First-principles data

Calculations on a sheet of WMo3O12 with GLLB-SC yield a theoretical direct band gap of 3.738 eV.
With PBE, we obtain for Cu2HgSiTe4 (space group I-42m) (at 4 GPa) a theoretical direct band gap of 0.291 eV.
With r2SCAN, we obtain for trigonal GeBi$_3$SbTe$_7$ (space group P3m1, #156) a theoretical direct band gap of 0.508 eV.
With HSE06@PBE, we obtain for tetragonal KSrBr$_3$ (space group P4/mbm, #127) (with the lattice vectors of KSrCl$_3$) a theoretical direct band gap of 5.192 eV.
With GW (G0W0@PBE), we obtain for tetragonal Na$_4$BaS$_2$I$_2$ (space group P4/mmm, #123) a theoretical direct band gap of 3.626 eV.
Calculations on monoclinic B$_4$P$_2$AsSb (space group Cm, #8) with HSE06 yield a theoretical direct band gap of 1.712 eV.
Calculations on trigonal lithium metaborate (space group P3m1, #156) with r2SCAN yield a theoretical direct band gap of 4.680 eV. When LiBO2 (P21/c) is measured, the optical gap is 7.56 eV (vacuum-UV transmission cutoff).
Calculations on monoclinic ordered Ga$_{0.5}$Al$_{0.5}$Sb (space group Cm, #8) (under +6.75% shear between [100] and [010]) with PBE yield a theoretical direct band gap of 0.298 eV.